* Ag7Al (I4/mmm): DFT-LDA (remark: doubtful: it includes the strain energy of another functional's geometry) formation energy from the elements 0.0 eV/atom
* mercury sulfide (HgS) (No. 160): AM05 formation energy from the elements -0.1 eV/atom [experiment: HgS (P3121): formation enthalpy = -0.3014 eV/atom (298 K, red form)]
* intermetallic Fe2Mn3Pt2Ni (No. 25): GGA-PBEsol formation energy from the elements 0.0 eV/atom
* lead hafnium zirconium oxide (Pb2HfZrO6) (No. 225): rSCAN (remark: doubtful: it includes the strain energy of another functional's geometry) formation energy from the elements -2.8 eV/atom
* CdAlSbTe (R3m): RPA@r2SCAN formation energy from the elements -0.4 eV/atom
* Fe8Sn (I4/mmm): r²SCAN (remark: doubtful: it includes the strain energy of another functional's geometry) formation energy from the elements 0.2 eV/atom
* intermetallic VIr4Co3 (No. 139): GGA-PBEsol formation energy from the elements -0.2 eV/atom
* intermetallic MnNbCo4 (No. 216): RPA@PBEsol (remark: doubtful: it includes the strain energy of another functional's geometry) formation energy from the elements -0.1 eV/atom
* Ti2SiMoC4 (No. 156): TPSS (remark: doubtful: it includes the strain energy of another functional's geometry) formation energy from the elements 0.0 eV/atom
* Ti4O4TeS3 (No. 107): r2SCAN+D3(BJ) formation energy from the elements -2.2 eV/atom
* La3FeO6 (Cmc21), spins ferromagnetic: GGA-PBEsol formation energy from the elements -3.0 eV/atom
* Sn3Ge2SiN8 (No. 160): SevenNet-0 (machine-learned potential) formation energy from the elements 0.0 eV/atom
* PtTi2SiGe (No. 87): r²SCAN formation energy from the elements -0.8 eV/atom
* potassium gadolinium ruthenium oxide (KGdRu2O6) (No. 123): LAK (remark: doubtful: it includes the strain energy of another functional's geometry) formation energy from the elements -1.9 eV/atom
* Nb4Mo3Ru (Pmmm): r²SCAN formation energy from the elements -0.2 eV/atom
* intermetallic Rh2Ni12CuAg (No. 65): r²SCAN formation energy from the elements 0.1 eV/atom
* palladium cobalt nickel germanide (Pd2CoNiGe2) (No. 115): MACE-MPA-0 (machine-learned potential) formation energy from the elements -0.4 eV/atom
* CrTi5HfN7 (R3m): GGA-PBEsol formation energy from the elements -1.7 eV/atom
* tungsten oxide (WO2) (No. 225): r2SCAN+D3(BJ) formation energy from the elements -1.6 eV/atom [experiment: WO2 (P21/c): formation enthalpy = -589.9 kJ/mol]
* intermetallic Pt2Ni3CuAl6 (No. 38): HSE (remark: doubtful: it includes the strain energy of another functional's geometry) formation energy from the elements -0.8 eV/atom
* calcium indium iodide (CaInI3) (No. 160): PET-OMAD-S (machine-learned potential) formation energy from the elements -1.2 eV/atom
* cobalt zirconium nitride (CoZr4N5) (No. 87), spins ferromagnetic: r²SCAN formation energy from the elements -1.6 eV/atom
* intermetallic Pt7Co (No. 139): MACE-MPA-0 (machine-learned potential) (remark: not the ground state) formation energy from the elements 0.0 eV/atom
* tungsten lead oxide (WPbO4) (No. 198): GGA-PBEsol formation energy from the elements -1.9 eV/atom [experiment: WPbO4 (tetragonal, I41/a): formation enthalpy = -1121 kJ/mol]